formula & symmetry & case & method & remark & top zone-centre optical mode [cm⁻¹] & experimental value \\
\hline
InGa5P5Sb & P3m1 & +2.4% biaxial strain in the (0001) plane & GFN1-xTB (tight binding) & without LO-TO splitting & 354 & - \\
CdAlIr4Sr4Si2 & #107 & - & PBEsol & without LO-TO splitting & 386 & - \\
orthorhombic VAl$_{2}$ & Cmmm & - & PET-OMat-S (machine-learned potential) & without LO-TO splitting & 377 & - \\
W3CuAl2 & P2/m & - & EAM (force field) & without LO-TO splitting & 286 & - \\
chalcopyrite AgInTe$_{2}$ & - & -2.4% (100) biaxial strain & MACE-MPA-0 (machine-learned potential) & without LO-TO splitting & 157 & unstrained AgInTe2 (I-42d): highest zone-centre phonon 168 cm⁻¹ (far-infrared reflectivity) \\
rhombohedral Ba$_{2}$OsBiO$_{6}$ & R-3 & external pressure of 1.5 GPa & PBEsol & not the ground state; without LO-TO splitting & 726 & - \\
BaCaAu2Ag2 & P-3m1 & at 4 GPa & HSE06 & without LO-TO splitting & 190 & - \\
orthorhombic V$_{3}$B$_{4}$ & Immm & - & HSE06 & without LO-TO splitting & 935 & - \\
trigonal K$_{2}$PbSnP$_{2}$ & P3m1 & - & PET-OMat-S (machine-learned potential) & without LO-TO splitting & 291 & - \\
trigonal ordered GaTe$_{0.25}$S$_{0.75}$ & P3m1 & - & optB88-vdW & without LO-TO splitting & 329 & - \\
orthorhombic PtB & Cmcm & same cell size and shape as NiB & PET-OMat-S (machine-learned potential) & without LO-TO splitting & 853 & - \\
orthorhombic CoIrGe$_{2}$ & Pmn2$_{1}$ & +1% uniaxial strain parallel to [010] & HSE06 & doubtful: it relaxed to a cell whose proportions differ from the given one's by over 8%; without LO-TO splitting & 320 & - \\
monoclinic Cu$_{3}$AgIn & Cm & external pressure of 10 GPa & r2SCAN & without LO-TO splitting & 228 & - \\
monoclinic LaO$_{2}$ & C2/m & - & r2SCAN & without LO-TO splitting & 869 & - \\
trigonal ordered In$_{0.75}$Al$_{0.25}$P$_{0.5}$As$_{0.5}$ & P3m1 & - & r2SCAN & without LO-TO splitting & 376 & - \\
monoclinic InGa$_{2}$Te$_{2}$Se & Cm & +1.5% (001) biaxial strain & rVV10 & without LO-TO splitting & 253 & - \\
rhombohedral GeSi$_{8}$C & R3m & - & PBEsol & without LO-TO splitting & 721 & - \\
hexagonal ordered Ba$_{0.75}$Sr$_{0.25}$GaSi & P-6m2 & - & r2SCAN & without LO-TO splitting & 355 & - \\
trigonal LaMnNbO$_{6}$ & P312 & - & PBEsol & without LO-TO splitting & 720 & - \\
tetragonal YTiSb & P4/nmm & - & HSE06 & without LO-TO splitting & 266 & - \\
trigonal KNaTeBr$_{6}$ & P312 & +0.5% uniaxial strain parallel to [11-20] & PBEsol & without LO-TO splitting & 198 & - \\
Cu2HgSnS4 & I-42m & +1.5% biaxial strain in the (001) plane, other dimensions held & r2SCAN & without LO-TO splitting & 329 & - \\
Ba2MgIn3 & Cm & -1.5% biaxial strain in the (001) plane & r2SCAN & without LO-TO splitting & 220 & - \\
4H-Ge & P63/mmc & +2.4% biaxial strain in the (11-20) plane & GFN1-xTB (tight binding) & without LO-TO splitting & 225 & unstrained Ge (diamond cubic, Fd-3m): highest zone-centre phonon 300.5 cm⁻¹ (300 K, micro-Raman spectroscopy) \\
HfTiPtS6 & P3m1 & - & rVV10 & without LO-TO splitting & 331 & - \\
rhombohedral Mo$_{2}$O$_{3}$ & R-3c & [11-20] axis strained by +1.5%, remaining dimensions unchanged & r2SCAN & without LO-TO splitting & 703 & - \\
Sn4S5 & I4/m & - & LDA & without LO-TO splitting & 212 & - \\
monoclinic TlK$_{2}$InCl$_{4}$ & P2/m & - & HSE06 & without LO-TO splitting & 146 & - \\
VNi2Si2 & I4/mmm & - & r2SCAN & without LO-TO splitting & 588 & - \\
AlSi2HS & P3m1 & - & rev-vdW-DF2 & without LO-TO splitting & 2089 & - \\
rhombohedral GeSi$_{5}$C$_{6}$ & R3 & - & r2SCAN & without LO-TO splitting & 848 & - \\
Sr2OI2 & Ibam & +1% biaxial strain in the (100) plane & PBEsol & without LO-TO splitting & 443 & - \\